Computed values

Formula & Symmetry & System & Functional & Remark & Result & experiment \\
\hline
Au2Al2GeO6 & C2/m & - & DFT-HSE06 & - & theoretical smallest direct gap 1.982 eV & - \\
trigonal Pm$_{2}$O$_{3}$ & P$\bar{3}$m1, no. 164 & - & PBEsol+SOC & 4f levels left out & theoretical smallest direct gap 4.176 eV & - \\
trigonal CaSbAsO$_{6}$ & P$\bar{3}$1m, no. 162 & - & mBJ & - & theoretical smallest direct gap 4.830 eV & - \\
Mg2SeS & Pmc21 & - & evGW0@r²SCAN & - & theoretical smallest direct gap 5.013 eV; median energy of the optical transitions 8.638 eV & - \\
C16H6S6 & C2/c & - & DD-r²SCANH & - & theoretical smallest direct gap 2.944 eV & - \\
GeTeF6 & R-3 & - & PBE0 & - & theoretical smallest direct gap 2.893 eV & - \\
triclinic C$_{5}$H$_{10}$N$_{2}$O$_{7}$P$_{2}$ & P$\bar{1}$, no. 2 & at 6 GPa & r²SCAN0 & - & theoretical smallest direct gap 7.156 eV & - \\
chalcopyrite-type CuPN$_{2}$ & - & +0.8% biaxial strain parallel to (100) & DFT-HSE06 & - & theoretical smallest direct gap 3.762 eV; energy relative to the unstrained cell 1.257 meV/atom; mean in-plane stress, positive in tension 2.866 GPa & - \\
trigonal Ga$_{8}$TeSe$_{4}$S$_{3}$ & P3m1, no. 156 & -0.8% biaxial strain parallel to (0001) & GW (G0W0@r²SCAN) & - & theoretical smallest direct gap 1.492 eV & - \\
rhombohedral Ga$_{2}$Al$_{2}$As$_{3}$Sb & R3m, no. 160 & - & GW (G0W0@HSE06) & - & theoretical smallest direct gap 1.239 eV & - \\
thortveitite-type Sc$_{2}$Ge$_{2}$O$_{7}$ & - & at 9 GPa & DFT-PBEsol & - & theoretical smallest direct gap 4.628 eV & - \\
orthorhombic C$_{16}$H$_{8}$Se$_{3}$ & P2$_{1}$2$_{1}$2$_{1}$, no. 19 & keeping the C$_{16}$H$_{8}$S$_{3}$ lattice & r²SCAN+rVV10 & - & theoretical smallest direct gap 2.805 eV & - \\
tetragonal Pb$_{2}$ZnWO$_{6}$ & I4/m, no. 87 & at 3 GPa & MGGAC & - & theoretical smallest direct gap 2.959 eV & - \\
triclinic Li$_{4}$Sc$_{2}$Al$_{2}$Se$_{3}$S$_{5}$ & P1, no. 1 & - & AM05 & - & theoretical smallest direct gap 2.824 eV & - \\
SrN6 & P21/m & - & SOGGA11-X & - & theoretical smallest direct gap 6.995 eV & - \\
monoclinic FeSe$_{2}$ & C2/m, no. 12 & - & DFT-r2SCAN & - & theoretical smallest direct gap 0.611 eV & - \\
orthorhombic BaSi$_{2}$ & - & -0.75% biaxial strain parallel to (010) & DFT-HSE06 & - & theoretical smallest direct gap 1.425 eV & BaSi2 (Pnma): smallest direct gap = 1.39 eV (film, 500 nm, 295 K, direct absorption edge from photocurrent spectrum) \\
orthorhombic Hg$_{3}$PbS$_{2}$Se$_{2}$ & Cmm2, no. 35 & - & revM11 & - & theoretical smallest direct gap 5.466 eV & - \\
hexagonal CO$_{2}$ & P6$_{2}$22, no. 180 & - & DFT-PBEsol & - & theoretical smallest direct gap 6.397 eV & - \\
alpha-tetrathiafulvalene (C$_{6}$H$_{4}$S$_{4}$) & - & - & DFT (LDA) & - & theoretical smallest direct gap 1.112 eV & - \\
triclinic C$_{6}$H$_{16}$Ga$_{2}$Cl$_{4}$N$_{2}$ & P$\bar{1}$, no. 2 & keeping the C$_{6}$H$_{16}$Al$_{2}$Cl$_{4}$N$_{2}$ lattice & PBEsol+D3 & - & theoretical smallest direct gap 4.872 eV & - \\
orthorhombic InAl$_{3}$AsSb$_{3}$ & Pmm2, no. 25 & - & DSH & - & theoretical smallest direct gap 1.176 eV & - \\
monoclinic MgV$_{2}$O$_{2}$F$_{8}$ & C2/m, no. 12 & +2% biaxial strain parallel to (001), zero out-of-plane strain & HSE06+D3 & - & theoretical smallest direct gap 5.497 eV; energy relative to the unstrained cell 2.200 meV/atom; mean in-plane stress, positive in tension 1.706 GPa & - \\
TeAsI & C2/m & - & B1WC & - & theoretical smallest direct gap 1.436 eV & - \\